Simulation summary

Task: estimate the r2SCAN result for Mg2TiRh5B2 [P4/mbm].
Answer: atomic volume 12.9 Å³/atom

Q: What does PBE0 give for SrLa6Zr6F44 [R3]?
A: The atomic volume is 19.8 Å³/atom.

Experiment gives FeNaO2 (Pna21) a volume of 13.60 Å³/atom (diffraction).
Task: estimate the r2SCAN+U+rVV10 result for α-FeNaO2.
Answer: atomic volume 10.5 Å³/atom

Task: estimate the r2SCAN result for K2RbAs7 [Cc].
Answer: net magnetic moment μ 0.00 μ_B/atom

Task: estimate the r2SCAN result for HfCoC2 [P4/nmm].
Answer: enthalpy of formation -0.29 eV per atom

Q: What does PBEsol with the coupling to phonons give for Fe4ThYGe4 [P4/mmm]?
A: The electronic heat capacity coefficient γel is 22.65 mJ/(mol K²).

Task: estimate the r2SCAN result for RhNi3Cs4O8 [Amm2] (remark: the magnetic order is undecided).
Answer: net magnetic moment μ 0.00 μ_B/atom

Task: estimate the r2SCAN result for ZnIr2B2 [I4/mmm].
Answer: mass per unit volume 14.10 g/cm3, E_hull (compound itself excluded from the hull) -82 meV/atom, crystal binding energy relative to isolated atoms 5.97 eV per atom and D(EF) 0.133 per eV per atom

Task: estimate the r2SCAN+D4 result for C3S2Cl4 [Cmme].
Answer: enthalpy of formation -0.04 eV per atom

Q: What does r2SCAN give for Tl2SiXeF6 [I4/mmm]?
A: The enthalpy of formation is -2.54 eV per atom.

Q: What does r2SCAN+rVV10 give for AuAgCs2Br6 [I4/mmm]?
A: The mass per unit volume is 5.31 g/cm3, the E_hull (compound itself excluded from the hull) is -11 meV/atom and the crystal binding energy relative to isolated atoms is 2.82 eV per atom.

Task: estimate the r2SCAN result for SrSbF5 [Pbcm].
Answer: net magnetic moment μ 0.00 μ_B/atom